- WCrO6 [No. 38]: optB88-vdW volume 13.8 Å^3/atom
- SnSi2 [No. 139], -2.25% biaxial strain in the (110) plane: PBEsol volume 18.1 Å^3/atom
- W2SO9 [No. 65]: PBE volume 13.4 Å^3/atom
- Ti3Pt [No. 223], +3% uniaxial strain along [111]: PET-OMat-S (machine-learned potential) volume 16.2 Å^3/atom [experiment: unstrained Ti3Pt (Pm-3n): volume 15.91 Å³/atom (diffraction)]
- CdI2-type vanadium ditelluride, +3% uniaxial strain along [0001]: PBE+D3(BJ) volume 23.7 Å^3/atom [experiment: unstrained VTe2 (C2/m): volume 24.47 Å³/atom (diffraction)]
- LaIn6 [No. 125], -1.5% uniaxial strain along [100]: PET-OMat-S (machine-learned potential) volume 27.9 Å^3/atom
- Co3In6Al3Ge [No. 194]: PBE volume 18.0 Å^3/atom
- NbW2MoS8 [No. 25]: GFN1-xTB (tight binding) volume 17.0 Å^3/atom
- NbTaSi2 [Cmmm]: PBE volume 15.8 Å^3/atom
- MnRu3 [No. 166]: PET-OMat-S (machine-learned potential) (remark: not the ground state) volume 14.0 Å^3/atom
- Al5P4As [No. 82], -2.4% uniaxial strain along [001]: PBE+D3(BJ) volume 20.6 Å^3/atom
- ZrTiGe2 [Pmma], -2% biaxial strain in the (001) plane: PBE volume 17.5 Å^3/atom
- B2 nickel monoaluminide: SCAN volume 11.5 Å^3/atom [experiment: volume 11.96 Å³/atom (diffraction)]
- Al4As3Sb [No. 160], +2% biaxial strain in the (0001) plane: PBE volume 25.9 Å^3/atom
- HfSi3O8 [No. 81]: MACE-MPA-0 (machine-learned potential) volume 17.9 Å^3/atom
- Na5InS4 [No. 11]: PBEsol volume 22.9 Å^3/atom